crystal	space group	method	remark	result	experiment
GaNbRh2	Fm-3m, No. 225	DFT (r2SCAN)	-	largest atomic moment 0.39 μB; magnetisation 0.21 T; size of the spin polarisation at Fermi level 14 %; lead of parallel spins over the best other order 6 meV per magnetic atom	-
Zn15Ni13Al2O32H2	Cm, No. 8	r2SCAN+U	-	largest atomic moment 1.68 μB; magnetisation 0.04 T; lead of parallel spins over the best other order -6 meV per magnetic atom	-
Mo2Ca9O9	I4/mmm, No. 139	DFT (r2SCAN)	-	largest atomic moment 0.59 μB; magnetisation 0.00 T; lead of parallel spins over the best other order -19.1 meV per magnetic atom	-
FeMnTaScSi2	Pmc21, No. 26	DFT (r2SCAN)	-	largest atomic moment 2.93 μB; magnetisation 0.62 T; size of the spin polarisation at Fermi level 42 %; lead of parallel spins over the best other order 13 meV per magnetic atom	-
Sr2GeVO6	I4/mmm, No. 139	r2SCANh	-	largest atomic moment 0.77 μB; magnetisation 0.00 T; lead of parallel spins over the best other order -6 meV per magnetic atom	-
In11Ni9RbCs	R3m, No. 160	r2SCAN+rVV10	the magnetic order is undecided	largest atomic moment 0.18 μB; magnetisation 0.02 T; size of the spin polarisation at Fermi level 2 %; lead of parallel spins over the best other order 0.0 meV per magnetic atom	-
Mn6SnO8	Fm-3m	DFT (r2SCAN)	-	largest atomic moment 4.21 μB; magnetisation 0.00 T; lead of parallel spins over the best other order -90 meV per magnetic atom	-
FeAl7BAs9O36	C2, No. 5	r2SCAN+U	the magnetic order is undecided	largest atomic moment 3.82 μB; magnetisation 0.08 T; lead of parallel spins over the best other order 0.0 meV per magnetic atom	-
NbCo4Zn4	I4/mmm	DFT (r2SCAN)	-	largest atomic moment 1.66 μB; magnetisation 0.00 T; size of the spin polarisation at Fermi level 0.00 %; lead of parallel spins over the best other order -13 meV per magnetic atom	-
Fe6Sb3As	P63/m, No. 176	DFT (r2SCAN)	-	largest atomic moment 2.75 μB; magnetisation 1.05 T; size of the spin polarisation at Fermi level 42 %; lead of parallel spins over the best other order 30 meV per magnetic atom	-
InNi7Ag23KF48	P-1, No. 2	r2SCAN+U	the magnetic order is undecided	largest atomic moment 1.70 μB; magnetisation 0.07 T; lead of parallel spins over the best other order -44 meV per magnetic atom	-
Cd3Ti	P63/mmc, No. 194	DFT (r2SCAN)	the magnetic order is undecided	largest atomic moment 1.10 μB; magnetisation 0.21 T; size of the spin polarisation at Fermi level 5 %	-
Ca2FeAlO5	Ima2	r2SCAN+U	-	largest atomic moment 3.71 μB; magnetisation 0.00 T; lead of parallel spins over the best other order -107.6 meV per magnetic atom	-
BePt8Ni3	P-3m1, No. 164	DFT (r2SCAN)	-	largest atomic moment 1.13 μB; magnetisation 0.00 T; size of the spin polarisation at Fermi level 0.00 %; lead of parallel spins over the best other order -34 meV per magnetic atom	-
AlRh2Fe3	Cmmm, No. 65	DFT (r2SCAN)	-	largest atomic moment 3.24 μB; magnetisation 1.47 T; size of the spin polarisation at Fermi level 18 %; lead of parallel spins over the best other order 81.7 meV per magnetic atom	-
V5TiY6O24	I-4m2, No. 119	r2SCAN+U	the magnetic order is undecided	largest atomic moment 0.18 μB; magnetisation 0.02 T; lead of parallel spins over the best other order 0.0 meV per magnetic atom	-
La3GdNi4	P3m1	DFT (r2SCAN)	-	largest atomic moment 7.21 μB; magnetisation 0.00 T; size of the spin polarisation at Fermi level 0.00 %	-
Mn2GeSi4O12	C2	r2SCAN+U+rVV10	-	largest atomic moment 4.18 μB; magnetisation 0.00 T; lead of parallel spins over the best other order -5 meV per magnetic atom	-
Pa2CuAu3	Fmmm	DFT (r2SCAN)	the magnetic order is undecided	largest atomic moment 0.86 μB; magnetisation 0.00 T; size of the spin polarisation at Fermi level 5 %; lead of parallel spins over the best other order -6 meV per magnetic atom	-
spinel V2MgO4	-	SCAN	the magnetic order is undecided	largest atomic moment 1.50 μB; magnetisation 0.32 T	ordered moment 0.47 μB (for V, the component along c, at a low temperature, by neutron diffraction, on a single crystal)
GaCuTlO4	P21/m, No. 11	DFT (r2SCAN)	the magnetic order is undecided	largest atomic moment 0.65 μB; magnetisation 0.00 T; lead of parallel spins over the best other order -3 meV per magnetic atom	-
NiAgO2	Cm, No. 8	DFT (r2SCAN)	the magnetic order is undecided	largest atomic moment 0.77 μB; magnetisation 0.00 T; size of the spin polarisation at Fermi level 0.00 %	NiAgO2 (2H delafossite, charge-ordered tripled cell, P6322): ordered moment 1.552 μB (for Ni, 4 K, neutron powder diffraction)
Pt2Rh	I4/mmm, No. 139	r2SCAN+rVV10	-	largest atomic moment 1.12 μB; magnetisation 0.51 T; size of the spin polarisation at Fermi level 12 %; lead of parallel spins over the best other order 7 meV per magnetic atom	-
Ga16AuCo15	Fm-3m, No. 225	DFT (r2SCAN)	-	largest atomic moment 1.13 μB; magnetisation 0.01 T; size of the spin polarisation at Fermi level 7 %; lead of parallel spins over the best other order -36 meV per magnetic atom	-